B2S (I41/amd), (105) surface
functional: r2SCAN
specific surface energy: 1.4 J m-2

Mg2Ti3 (I4/mmm)
functional: r2SCAN
remark: the magnetic order is undecided
largest atom-resolved magnetic moment: 1.09 μ_B
saturation magnetization: 0.00 T
magnitude of the spin polarisation P at the Fermi energy: 0.00 %
energy advantage of parallel spin alignment over the best alternative arrangement: -2 meV per magnetic atom

SmS (samarium monosulphide) (Fm-3m, #225), (1 0 0) facet
functional: PBEsol
specific surface energy: 0.7 J m-2

La2Ru3Ge(11-26) slab (R-3m, #166)
functional: PBEsol
specific surface energy: 1.5 J m-2

AuAl2TiS5 (Pc, #7)
functional: r2SCAN+rVV10
E_form: -1.2 eV atom⁻¹

Ta2Se5 (C2/m, #12)
functional: r2SCAN+rVV10
mean atomic volume: 23 A^3/atom

Mo2B2O9 (Pm, #6)
functional: r2SCAN
E_form: -2.2 eV atom⁻¹

PbOs2O6 (P4/mmm, #123)
functional: HSE06
largest atom-resolved magnetic moment: 1.05 μ_B
saturation magnetization: 0.00 T

TlCuF3 (I4/mcm, #140)
functional: r2SCAN
net spin moment: 0.0 μ_B/atom

Ti7Mn8Ga (P4mm, #99)
functional: r2SCAN
largest atom-resolved magnetic moment: 3.69 μ_B
saturation magnetization: 0.20 T
magnitude of the spin polarisation P at the Fermi energy: 49 %

antifluorite dicalcium silicide
functional: HSE06
calculated electronic band gap: 1.0 eV
measured: Ca2Si (Pnma): band gap = 0.9 eV (298 K, from conductivity slope or optical absorption edge, not stated which)

Fe2AlB2 (P4/mbm)
functional: r2SCAN
largest atom-resolved magnetic moment: 1.56 μ_B
saturation magnetization: 0.79 T
magnitude of the spin polarisation P at the Fermi energy: 85 %
energy advantage of parallel spin alignment over the best alternative arrangement: 20 meV per magnetic atom
measured: Fe2AlB2 (orthorhombic Fe2AlB2 type, Cmmm): ordered moment = 1.4 μB (for Fe, neutron powder diffraction); FeAl0.5B (alloy, Cmmm): saturation moment per atom = 0.488 μB (5 K, SQUID saturation magnetization)

Tm5ZrMnCo9Si2 (P3m1, #156)
functional: r2SCAN
B0: 128 GPa

La3Cu2GaO9 (P-3c1)
functional: r2SCAN+U
B0: 175 GPa

CuIn2Si2N5 (Cmc21)
functional: r2SCAN+rVV10
E_form: -0.6 eV atom⁻¹

PdInF5 (P21/c, #14)
functional: r2SCAN
mean atomic volume: 12 A^3/atom

Mn3Te4 (C2/m, #12)
functional: r2SCAN
B0: 46 GPa

Mg2VO4 (Cm, #8), compare: mixture
functional: RPBE against the same mixture relaxed again
RPBE energy relative to the mixture of competing phases: 155 meV/atom

Sr2Pt3O8 (R-3m)
functional: r2SCANh
mean atomic volume: 14 A^3/atom

cubic calcium difluoride
functional: r2SCAN
B0: 90 GPa
measured: bulk modulus = 88 GPa (cubic, polycrystal, 293 K)

Bi4As2S3 (Pnma, #62)
functional: r2SCAN+rVV10
calculated electronic band gap: 0.7 eV

ZrTaN3 (Cm, #8)
functional: r2SCAN
mean atomic volume: 12 A^3/atom

ScZrN (Imma)
functional: r2SCAN
net spin moment: 0.0 μ_B/atom

Sr2TiSiO6 (P21/c, #14)
functional: r2SCAN+rVV10
calculated electronic band gap: 3.7 eV